Simulation summary

At the DFT-HSE06 level, orthorhombic BaLaCuS₂Se (Cmcm) shows a computed band gap Eg of 2.19 eV. According to r²SCAN+D3(BJ), trigonal Mo₃S₂Te₄ (P3m1) (at a pressure of 4.5 GPa) has a computed band gap Eg of 0.00 eV. According to DFT-HSE06, SrTl2As2 (R-3m) has a computed band gap Eg of 0.00 eV. According to HSE06+D3, rhombohedral phosphorus (R3̄m) (at a pressure of 2 GPa) has a computed band gap Eg of 2.39 eV. When P (orthorhombic black phosphorus (A17), Cmce) at ambient pressure is measured, the band gap is 0.35 eV. According to rev-vdW-DF2, trigonal TiPt₂S₅Se (P3m1) (+2% isotropic strain within the (0001) plane) has a computed band gap Eg of 0.00 eV. At the PBEsol+SOC level, Ta2W3Mo4 (P-3m1) shows a computed band gap Eg of 0.00 eV. At the r²SCAN+D3(BJ) level, orthorhombic K₂CuC₂O₆ (Fdd2) (at a pressure of 9 GPa) shows a computed band gap Eg of 1.70 eV. At the DFT-HSE06 level, PdSe (Fm-3m) shows a computed band gap Eg of 0.00 eV. Experimentally, PdSe (P42/m) has a band gap of 0.2 eV (thermal gap). At the DFT-HSE06 level, tetragonal ZrNiGe₄ (P4/mmm) (+2% isotropic strain within the (001) plane) shows a computed band gap Eg of 0.00 eV. According to SCAN+rVV10, CoIr4Zn (P4/mmm) (on the lattice of CoPt4Zn) has a computed band gap Eg of 0.00 eV. At the PBEsol+DMFT level, rhombohedral CoBiO (R3̄m) shows a computed band gap Eg of 0.00 eV. At the DFT-HSE06 level, tetragonal Ba₂Cu₄Sn₃Bi (P4̄m2) (+2% (100) biaxial strain, out-of-plane dimension fixed) shows a computed band gap Eg of 0.00 eV.